formula, symmetry, system, method, calculated widest DOS gap near the Fermi level EF [eV], calculated electronic gap between occupied and empty levels [eV], measured
orthorhombic KThCuS3, No. 63, "neutral S monovacancy (V_S) (6-fold site), 36-atom cell", HSE06, 1.600, 0.996, undoped KThCuS3 (Cmcm): band gap 2.95 eV (optical measurement)
triclinic Na2Ba2UO2S4, No. 2, "Li incorporated on the Na sublattice (Li_Na), 1 in 8", SCAN0, 3.598, 3.598, -